Q: What does DFT (PBEsol) give for anatase TiO2 co-doped with 1 Be on Ti and 2 F on O sites per 16 formula units (lowest-energy configuration found, zero stress, space group P1, axes of the ideal anatase cell with a ≤ b) (remark: not checked against measurements)?
A: The cell parameter a is 3.766 Å, the lattice parameter b is 3.771 Å, the cell parameter along the c axis is 9.534 Å, the V per formula unit is 33.84 Å^3 and the maximum absolute deviation of the lattice angles α, β, γ from 90° is 0.3 degrees.

Q: What does r²SCAN+rVV10 give for a perovskite SrTiO3 supercell of 4 formula units with 2 O replaced by N and another 1 O removed (lowest-energy config. found, stress = 0, SG P1, pseudocubic a ≤ b ≤ c) (remark: not checked against measurements)?
A: The cell parameter a is 3.902 Å, the lattice parameter b is 3.920 Å, the cell parameter along the c axis is 3.966 Å, the V per formula unit is 60.66 Å^3, the mean octahedron–anion–octahedron bond angle is 167.2 degrees and the maximum absolute deviation of the lattice angles α, β, γ from 90° is 0.3 degrees.

Q: What does DFT (LDA) give for sphalerite-type Al0.75Sc0.25N with La occupying 16.7% of the cation sublattice (0 GPa, Al28Sc12La8N48 quasirandom supercell, single configuration) (remark: not checked against measurements)?
A: The unit-cell parameter a is 4.625 Å.

Task: estimate the DFT (r2SCAN) result for Pca2₁ ZrO2 with 6.25% Mg on cation sites, compensated by vacancies on 3.12% of O sites (0 GPa, Zr30Mg2O62 quasirandom supercell, single configuration) (remark: not checked against measurements).
Answer: unit-cell parameter a 5.257 Å, lattice constant b 5.077 Å and unit-cell edge c 5.110 Å

Q: What does DFT (PBEsol) give for zb-Al0.67Sc0.33N:Hf with Hf on 6.25% of cation sites and compensating cation vacancies on 2.08% (0 GPa, Al28Sc16Hf3N48 quasirandom supercell, single configuration) (remark: not checked against measurements)?
A: The unit-cell parameter a is 4.575 Å.

Task: estimate the r²SCAN+rVV10 result for wurtzite Al0.75Sc0.25N containing 16.7 at.% yttrium relative to total cations ((0001) film, in-plane biaxial strain 0%, a single quasi-random Al28Sc12Y8N48 configuration) (remark: not checked against measurements).
Answer: unit-cell parameter a 3.352 Å and unit-cell edge c 5.059 Å

Task: estimate the DFT (LDA) result for perovskite-phase CaTiO3 with Sn occupying 1 of the Ti sites in 8 formula units (stress-free, space group P1, pseudocubic axes a ≤ b ≤ c) (remark: not checked against measurements).
Answer: cell parameter a 3.776 Å, lattice parameter b 3.790 Å, cell parameter along the c axis 3.792 Å, V per formula unit 54.24 Å^3, mean octahedron–anion–octahedron bond angle 151.9 degrees and maximum absolute deviation of the lattice angles α, β, γ from 90° 1.4 degrees

Task: estimate the r²SCAN+rVV10 result for Lu-doped rocksalt Al0.67Sc0.33N with 12.5% of the cation sites substituted (0 GPa, Al26Sc16Lu6N48 quasirandom supercell, single configuration) (remark: not checked against measurements).
Answer: unit-cell parameter a 4.315 Å

Q: What does DFT (r2SCAN) give for Pca2₁ ZrO2 with 6.25% Ge on the cation sites ((111) film, in-plane biaxial strain -2%, a single quasi-random Zr30Ge2O64 configuration) (remark: not checked against measurements)?
A: The unit-cell parameter a is 5.287 Å, the lattice constant b is 5.016 Å and the unit-cell edge c is 5.054 Å.

Task: estimate the DFT (PBEsol) result for wurtzite GaN with Zn on 16.7% of the cation sites and Si on 16.7% of the cation sites (stress-free, one quasi-random Ga32Zn8Si8N48 cell) (remark: not checked against measurements).
Answer: unit-cell parameter a 3.153 Å and unit-cell edge c 5.138 Å

Q: What does hybrid DFT (HSE06) give for the polar Pca2₁ phase of Hf0.5Zr0.5O2 with 3.12 cat.% Sc and 3.12 cat.% P (0 GPa, Hf15Zr15ScPO64 quasirandom supercell, single configuration) (remark: not checked against measurements)?
A: The unit-cell parameter a is 5.267 Å, the lattice constant b is 5.045 Å and the unit-cell edge c is 5.080 Å.

Q: What does DFT (r2SCAN) give for wurtzite Al0.75Sc0.25N with O on 6.25% of the anion sites and compensating vacancies on 2.08% of the cation sites ((0001) film at 0% biaxial strain, one quasi-random Al35Sc12N45O3 cell) (remark: not checked against measurements)?
A: The unit-cell parameter a is 3.225 Å and the unit-cell edge c is 5.012 Å.

Task: estimate the DFT (r2SCAN) result for a random fcc Al0.917Ge0.083 alloy.
Answer: a-axis lattice parameter 4.008 Å, average Al-Al bond length 2.831 Å, ⟨d(Al-Ge)⟩ 2.849 Å and average Ge-Ge bond length 2.911 Å

Task: estimate the hybrid DFT (HSE06) result for wurtzite GaN with Hf on 12.5% of the cation sites and compensating vacancies on 4.17% of the cation sites (stress-free, one quasi-random Ga40Hf6N48 cell) (remark: not checked against measurements).
Answer: unit-cell parameter a 3.246 Å and unit-cell edge c 5.164 Å

Task: estimate the DFT (r2SCAN) result for Al2NiSc (Cmcm).
Answer: a-axis lattice constant 3.9922 Å, lattice parameter b 9.4967 Å and unit-cell edge length c 6.6563 Å

Q: What does DFT (LDA) give for perovskite-phase SrTiO3 with Ba occupying 4 of the Sr sites in 8 formula units (one quasi-random cell, (001) film clamped to the lattice of LaNiO3, space group P42mc, pseudocubic axes a ≤ b) (remark: not checked against measurements; functionals give different forms of the perovskite cell; for one orientation of the dopants)?
A: The cell parameter a is 3.759 Å, the lattice parameter b is 3.759 Å, the cell parameter along the c axis is 4.165 Å, the V per formula unit is 58.85 Å^3 and the mean octahedron–anion–octahedron bond angle is 167.4 degrees.

Q: What does DFT (r2SCAN) give for Pca2₁ Hf0.5Zr0.5O2 with 18.8% La on cation sites, compensated by vacancies on 4.69% of O sites (0 GPa, Hf13Zr13La6O61 quasirandom supercell, single configuration) (remark: not checked against measurements; the polar phase is strongly distorted)?
A: The unit-cell parameter a is 5.315 Å, the lattice constant b is 5.154 Å and the unit-cell edge c is 5.215 Å.

Q: What does r²SCAN+rVV10 give for a superlattice of alternating rutile TiO2 and ZrO2 layers in the (001) orientation (I-4 phase, 2/2 cation-layer periodicity, no external stress, ideal rutile frame with a ≤ b) (remark: not checked against measurements)?
A: The cell parameter a is 4.722 Å, the lattice parameter b is 4.722 Å, the cell parameter along the c axis is 3.110 Å and the V per formula unit is 34.67 Å^3.

Task: estimate the DFT (PBEsol) result for wurtzite Al0.75Sc0.25N co-doped with Zn on 4.17% of cation sites and O on 4.17% of anion sites (0 GPa, Al34Sc12Zn2N46O2 quasirandom supercell, single configuration) (remark: not checked against measurements).
Answer: unit-cell parameter a 3.226 Å and unit-cell edge c 5.012 Å

Q: What does r²SCAN+rVV10 give for polar orthorhombic (Pca21) Hf0.5Zr0.5O2 with Zn on 6.25% of the cation sites and compensating vacancies on 3.12% of the O sites (stress-free, one quasi-random Hf15Zr15Zn2O62 cell) (remark: not checked against measurements)?
A: The unit-cell parameter a is 5.225 Å, the lattice constant b is 5.044 Å and the unit-cell edge c is 5.079 Å.

Task: estimate the DFT (PBEsol) result for fluorite-type YH2.
Answer: a-axis lattice constant 5.153 Å
Experiment gives it a = 5.2 Å (fcc (beta phase, fluorite type), 300 K, quoted from earlier experiments).

Q: What does DFT (LDA) give for the polar Pca2₁ phase of ZrO2 with 3.12 cat.% La and 3.12 cat.% Nb (0 GPa, Zr30LaNbO64 quasirandom supercell, single configuration) (remark: not checked against measurements)?
A: The unit-cell parameter a is 5.224 Å, the lattice constant b is 5.033 Å and the unit-cell edge c is 5.047 Å.

Q: What does r²SCAN+rVV10 give for polar orthorhombic (Pca21) ZrO2 with Sr on 3.12% of the cation sites and Ta on 6.25% of the cation sites (stress-free, one quasi-random Zr29Ta2SrO64 cell) (remark: not checked against measurements)?
A: The unit-cell parameter a is 5.277 Å, the lattice constant b is 5.066 Å and the unit-cell edge c is 5.091 Å.

Q: What does r²SCAN+rVV10 give for layered h-GaN (constrained flat) doped with 2.08 cat.% Be and with O on 2.08% of the anion sites (0 GPa, Ga47BeN47O quasirandom supercell, single configuration) (remark: not checked against measurements)?
A: The unit-cell parameter a is 3.289 Å and the unit-cell edge c is 4.726 Å.